First-principles data

Task: estimate the DFT-r2SCAN result for CuTiV2 (P4mm, tetragonal).
Answer: atomic volume 14.1 Å^3/atom

Q: What does DFT-r2SCAN give for IrLaSi (P63/mmc, hexagonal)?
A: The atomic volume is 21.9 Å^3/atom.
As measured, IrLaSi (P213) has a volume of 21.47 Å³/atom (diffraction).

Task: estimate the DFT-r2SCAN result for CaAgAl3 (I4mm).
Answer: atomic volume 20.4 Å^3/atom

Q: What does DFT-r2SCAN give for NiPtRhSc (Pmmm, orthorhombic)?
A: The atomic volume is 14.5 Å^3/atom.

Task: estimate the DFT-r2SCAN result for IrMg6Rh5 (Immm, orthorhombic).
Answer: atomic volume 14.8 Å^3/atom

Task: estimate the DFT-r2SCAN result for CoPtZnGa (F-43m).
Answer: atomic volume 13.3 Å^3/atom

Q: What does DFT-r2SCAN give for Nd2SnZn5 (Cmcm, orthorhombic)?
A: The atomic volume is 20.6 Å^3/atom.
Experimentally, Nd2SnZn5 (Cmcm) has a volume of 20.81 Å³/atom (200 K, diffraction).

Task: estimate the DFT-r2SCAN result for Cr2KO8Sc (P-3m1, trigonal).
Answer: atomic volume 16.1 Å^3/atom

Task: estimate the DFT-r2SCAN result for CuIrZr4 (I422, tetragonal).
Answer: atomic volume 19.5 Å^3/atom

Task: estimate the DFT-r2SCAN result for SmAu2Al2 (P4/nmm).
Answer: atomic volume 19.8 Å^3/atom

Q: What does DFT-r2SCAN give for Ag3GaLa6 (P21/m, monoclinic)?
A: The atomic volume is 29.5 Å^3/atom.

Task: estimate the r²SCAN+U+rVV10 result for Cd3Cl8V (R-3m, rhombohedral).
Answer: atomic volume 24.0 Å^3/atom

Q: What does r²SCAN+U give for SrLa2Fe2O7 (I4mm)?
A: The atomic volume is 13.0 Å^3/atom.

Task: estimate the r²SCAN+rVV10 result for K2BaCdBiSb (Pmc21).
Answer: atomic volume 36.0 Å^3/atom

Q: What does r²SCAN+rVV10 give for C10H16F6N10O2Si (P-1, triclinic)?
A: The atomic volume is 8.9 Å^3/atom.
When it is measured, the volume is 9.43 Å³/atom (295 K, diffraction).

Q: What does DFT-r2SCAN give for Mg2AgGaAl (P21/m)?
A: The atomic volume is 18.9 Å^3/atom.

Task: estimate the DFT-r2SCAN result for NiZr (Pnma, orthorhombic).
Answer: atomic volume 16.6 Å^3/atom
In experiments on NiZr (Cmcm), the volume is 16.65 Å³/atom (diffraction).

Q: What does DFT-r2SCAN give for SrBr2·2H2O (C2/c, monoclinic)?
A: The atomic volume is 15.0 Å^3/atom.

Task: estimate the r²SCAN+U result for CoF9Pb2Rb3 (P-3m1, trigonal).
Answer: atomic volume 18.9 Å^3/atom

Task: estimate the r²SCAN+rVV10 result for Hg4MnSe5 (I-4, tetragonal).
Answer: atomic volume 28.1 Å^3/atom

Q: What does DFT-r2SCAN give for CKO (I4/mmm, tetragonal)?
A: The atomic volume is 16.2 Å^3/atom.

Q: What does DFT-r2SCAN give for InLaNi (C2/m, monoclinic)?
A: The atomic volume is 22.8 Å^3/atom.

Q: What does r²SCAN+U+rVV10 give for AgCl5CoK (C2/c, monoclinic)?
A: The atomic volume is 25.8 Å^3/atom.

Q: What does DFT-r2SCAN give for Sc5NS4 (I4/m)?
A: The atomic volume is 16.5 Å^3/atom.

Task: estimate the r²SCAN+rVV10 result for BiCl8KPb2 (P2/m, monoclinic).
Answer: atomic volume 31.6 Å^3/atom

Q: What does r²SCAN+U give for NaU3O8 (P-62m)?
A: The atomic volume is 14.5 Å^3/atom.

Task: estimate the DFT-r2SCAN result for Ba2Ga3Ge (Fmmm).
Answer: atomic volume 28.3 Å^3/atom

Q: What does r²SCAN+U give for LaNpO6Sr2 (P21/c, monoclinic)?
A: The atomic volume is 16.2 Å^3/atom.

Task: estimate the DFT-r2SCAN result for Ag4Au5Sn (P4/mmm, tetragonal).
Answer: atomic volume 18.3 Å^3/atom

Q: What does r²SCAN+rVV10 give for C16H18ClNO3 (P21, monoclinic)?
A: The atomic volume is 9.3 Å^3/atom.

Q: What does DFT-r2SCAN give for AuGaIn (P4/nmm, tetragonal)?
A: The atomic volume is 21.3 Å^3/atom.

Q: What does r²SCAN+U+rVV10 give for AsCl6MnRb (P312, trigonal)?
A: The atomic volume is 29.4 Å^3/atom.